Calculated properties

compound  symmetry  functional  remark  result  measured
Tl₂OsBr₆  #87  r2SCAN meta-GGA  -  largest atomic moment 1.23 μB; magnetisation 0.00 T; lead of parallel spins over the best other order -54 meV per magnetic atom  -
Sr₂MnCrO₆  #123  r2SCAN+U  -  largest atomic moment 2.50 μB; magnetisation 0.00 T; lead of parallel spins over the best other order -56 meV per magnetic atom  -
Cs₃CoO₃Br  #2  r2SCAN+U  -  largest atomic moment 0.95 μB; magnetisation 0.00 T; lead of parallel spins over the best other order -9 meV per magnetic atom  -
Sr4NiCo2O9  C2/m  r2SCAN meta-GGA  -  largest atomic moment 2.49 μB; magnetisation 0.01 T; size of the spin polarisation at Fermi level 4 %; lead of parallel spins over the best other order -12 meV per magnetic atom  -
lithium cobalt phosphate  #4  r2SCAN+U  the magnetic order is undecided  largest atomic moment 2.52 μB; magnetisation 0.41 T; lead of parallel spins over the best other order 0.0 meV per magnetic atom  LiCoPO4 (olivine, Pnma): ordered moment = 3.35 μB (for Co); LiCoPO4 (olivine, orthorhombic, Pnma): saturation moment per atom = 0.5143 μB (along b, pulsed-field magnetization)
cobalt(III) fluoride  #167  r2SCAN meta-GGA  -  largest atomic moment 3.01 μB; magnetisation 0.00 T  ordered moment = 4.4 μB (rhombohedral VF3 type, for Co, neutron diffraction)
EuRhPd  #91  r2SCAN meta-GGA  -  largest atomic moment 6.77 μB; magnetisation 1.38 T; size of the spin polarisation at Fermi level 64 %; lead of parallel spins over the best other order 26 meV per magnetic atom  -
K₂Ca₂CuO₂(CO₃)₂  #64  r2SCAN meta-GGA  -  largest atomic moment 0.50 μB; magnetisation 0.00 T; lead of parallel spins over the best other order -65 meV per magnetic atom  -
Zr₃Mn₂  #139  r2SCAN meta-GGA  -  largest atomic moment 3.69 μB; magnetisation 0.00 T; size of the spin polarisation at Fermi level 0.0 %; lead of parallel spins over the best other order -27 meV per magnetic atom  -
Bi2MnGaO6  C2/c  r2SCAN+U+rVV10  the magnetic order is undecided  largest atomic moment 3.34 μB; magnetisation 0.39 T; lead of parallel spins over the best other order 1 meV per magnetic atom  -
tungsten triiodide  #193  r2SCAN+U  -  largest atomic moment 2.24 μB; magnetisation 0.00 T; lead of parallel spins over the best other order -129.1 meV per magnetic atom  -
CaFeO₂  #141  r2SCAN+U  -  largest atomic moment 3.37 μB; magnetisation 0.00 T; lead of parallel spins over the best other order -34 meV per magnetic atom  -
Mn₂Ge₂P  #116  DFT (PBE)  -  largest atomic moment 0.93 μB; magnetisation 0.17 T; size of the spin polarisation at Fermi level 100 %; lead of parallel spins over the best other order 15 meV per magnetic atom  -
RbCr₃O₈  #164  r2SCAN meta-GGA  -  largest atomic moment 2.19 μB; magnetisation 0.00 T; lead of parallel spins over the best other order -19 meV per magnetic atom  -
Co₂VSn  #225  DFT (PBEsol)  -  largest atomic moment 1.04 μB; magnetisation 0.66 T; size of the spin polarisation at Fermi level 78 %; lead of parallel spins over the best other order 29 meV per magnetic atom  saturation moment per atom = 0.3 μB (L2_1)
CsCoO₂  #19  r2SCAN+rVV10  -  largest atomic moment 2.49 μB; magnetisation 0.00 T; lead of parallel spins over the best other order -273 meV per magnetic atom  CsCoO2 (Cmce): ordered moment = 2.628 μB (for Co, 300 K, neutron powder diffraction)
MgCrP₂O₇  #3  r2SCAN+U  -  largest atomic moment 3.01 μB; magnetisation 0.00 T; lead of parallel spins over the best other order -8 meV per magnetic atom  -
gamma′-Ni₃Ga  -  DFT-LDA  the magnetic order is undecided  largest atomic moment 0.21 μB; magnetisation 0.16 T; size of the spin polarisation at Fermi level 32 %; lead of parallel spins over the best other order 2 meV per magnetic atom  Ni3Ga (Pm-3m): saturation moment per atom = 0.029 μB (doped with 0.1 at.% Fe; printed per Fe atom, magnetization)
cesium chromium trichloride  #15  r2SCAN+rVV10  -  largest atomic moment 3.37 μB; magnetisation 0.00 T; lead of parallel spins over the best other order -57 meV per magnetic atom  CsCrCl3 (phase not stated): ordered moment = 3.2 μB (for Cr, neutron diffraction)
NaCuVS₃  #62  r2SCAN meta-GGA  the magnetic order is undecided  largest atomic moment 1.07 μB; magnetisation 0.10 T  -
Cs₂CdCrCl₆  #123  r2SCAN+rVV10  -  largest atomic moment 3.47 μB; magnetisation 0.17 T; size of the spin polarisation at Fermi level 100 %; lead of parallel spins over the best other order 11.3 meV per magnetic atom  -
Pu₂MgRu  #139  DFT (PBE)  -  largest atomic moment 4.95 μB; magnetisation 0.00 T; size of the spin polarisation at Fermi level 0.0 %; lead of parallel spins over the best other order -4 meV per magnetic atom  -
Co₂Mn₃CrO₈  #166  r2SCAN meta-GGA  -  largest atomic moment 3.49 μB; magnetisation 0.72 T; size of the spin polarisation at Fermi level 100 %; lead of parallel spins over the best other order -154 meV per magnetic atom  -
AgSnCl₇  #12  r2SCAN+rVV10  -  largest atomic moment 0.58 μB; magnetisation 0.00 T; lead of parallel spins over the best other order -9 meV per magnetic atom  -